Calculated properties

r2SCAN run on Hg3S4Tl2 (space group C2/c) finished: formation enthalpy = -0.32 eV per atom
r2SCAN+rVV10, corrected for spin-orbit coupling run on Ir2Lu (space group Fd-3m) finished: formation enthalpy = -0.88 eV per atom
r2SCAN+D4 run on orthorhombic CrO3Sm finished: formation enthalpy = -3.23 eV per atom
r2SCAN run on magnesite (MgCO3) (space group R-3c) finished: formation enthalpy = -2.20 eV per atom; vs lab value: formation enthalpy -1112 kJ/mol (298.15 K, aqueous solubility measurements)
revPBE+D3 run on B2 ScAg (space group Pm-3m) finished: formation enthalpy = -0.29 eV per atom; vs lab value: formation enthalpy -52.5 kJ/mol
RPBE run on C40 VSi2 (space group P6422) finished: formation enthalpy = -0.45 eV per atom; vs lab value: formation enthalpy -30 kcal/mol (298 K)
RPA run on Cl4Ta (space group C2/m), geometry from r2SCAN plus rVV10 nonlocal correlation finished: formation enthalpy = -1.46 eV per atom; vs lab value: formation enthalpy -705 kJ/mol (monoclinic, 298 K)
vdW-DF3-opt2 run on PdSc (space group Pm-3m) finished: formation enthalpy = -0.93 eV per atom; vs lab value: formation enthalpy -178 kJ/mol (give or take 0.023, by direct synthesis calorimetry)